Computed values

| crystal | space group | system | theory | atomic volume [Å³ per atom] | experiment |
|---|---|---|---|---|---|
| titanium niobium vanadium oxide (Ti2NbVO8) | C2/m | pressurized to 6 GPa | DFT (PBE) | 10.6 | - |
| ScHfNi4 | F-43m | - | DFT (PBEsol) | 13.2 | - |
| ordered Hf0.5Zr0.5NbO4 | C222 | - | DFT (PBEsol) | 13.5 | - |
| brannerite CdV2O6 | - | (010) plane strained biaxially by +1% | AM05 | 12.0 | unstrained CdV2O6 (C2/m): volume 12.01 Å³/atom (diffraction) |